* Mg2Cd3S5 [R-3m]: r2SCAN meta-GGA calculated bandgap energy 1.32 eV
* trigonal Ni2CuAl2 [P3m1]: r2SCAN+rVV10 calculated bandgap energy 0.00 eV
* SrCa2Ga4 [Immm], +3.6% biaxial strain in the (001) plane, other dimensions held: HSE06 hybrid DFT calculated bandgap energy 0.00 eV
* tetragonal TaVIr6Al4 [I4/mmm], uniaxial [001] strain of +2.4%: HSE06 hybrid DFT calculated bandgap energy 0.00 eV
* cubic KZnSb [F-43m]: r2SCAN meta-GGA calculated bandgap energy 0.00 eV
* tetragonal Cr2Mn3Al [P4/mmm], pressure: 20 GPa: r2SCAN meta-GGA calculated bandgap energy 0.00 eV
* tetragonal PtIrSi [P4/nmm]: HSE06 hybrid DFT calculated bandgap energy 0.00 eV
* tetragonal LaVO4 [I4_1/amd]: DD-r2SCANH calculated bandgap energy 5.45 eV; vs measured: LaVO4 (monoclinic monazite, P21/c): band gap 3.5 eV (powder)
* orthorhombic CsKCu2Cd2S4 [Cmm2]: DD-r2SCANH calculated bandgap energy 3.79 eV
* CaLiBi [I4/mmm]: r2SCAN+SOC calculated bandgap energy 0.00 eV
* In2Al3As3P2 [Imm2]: HSE06 hybrid DFT calculated bandgap energy 1.92 eV
* tetragonal KLi2VO4 [I-42m]: MS2 calculated bandgap energy 4.07 eV
* trigonal W3MoN4 [P3m1]: r2SCAN meta-GGA calculated bandgap energy 0.00 eV
* TiSi2-type RuAl2: GW (G₀W₀@HSE06) calculated bandgap energy 1.10 eV; vs measured: band gap 0.3 eV (polycrystal, 95% dense, Arrhenius fit of resistivity above 500 K)
* chalcopyrite MgSiAs2, strained +5.4% in shear between [001] and [100]: r2SCAN meta-GGA calculated bandgap energy 1.38 eV; vs measured: unstrained MgSiAs2 (I-42d): optical gap 1.83 eV (at an unstated temperature)
* monoclinic V2Al3 [C2/m], uniaxial [001] strain of -1%: revTPSS calculated bandgap energy 0.00 eV
* orthorhombic Hg2MgSe2Te [Immm]: HISS+SOC calculated bandgap energy 0.00 eV
* MgMoO4 [I41/amd]: HSEsol calculated bandgap energy 5.14 eV; vs measured: MgMoO4 (C2/m): optical gap 4.97 eV (the energy at which the edge's Urbach tails converge, from 100 to 500 K, by optical absorption, on a single crystal)
* hexagonal CsBeP [P6_3/mmc]: HSE06 hybrid DFT calculated bandgap energy 1.07 eV
* Li2O [Fm-3m], +2.4% biaxial strain in the (110) plane, other dimensions held: DFT (PBEsol) calculated bandgap energy 4.74 eV; vs measured: unstrained Li2O (Fm-3m): band gap 8.0 eV (single crystal)
* Zr6C2B [P-31m], on the lattice of Zr6C2N: DFT (PBEsol) calculated bandgap energy 0.00 eV
* rhombohedral CsICl2 [R-3m]: DFT-LDA calculated bandgap energy 1.82 eV
* tetragonal Mg4Mn4Si3Ge [I4mm], uniaxial [110] strain of +1.5%, laterally clamped: r2SCAN meta-GGA (remark: not the ground state) calculated bandgap energy 0.00 eV
* tetragonal AgIn2AsS2 [I-4m2]: AM05 calculated bandgap energy 0.00 eV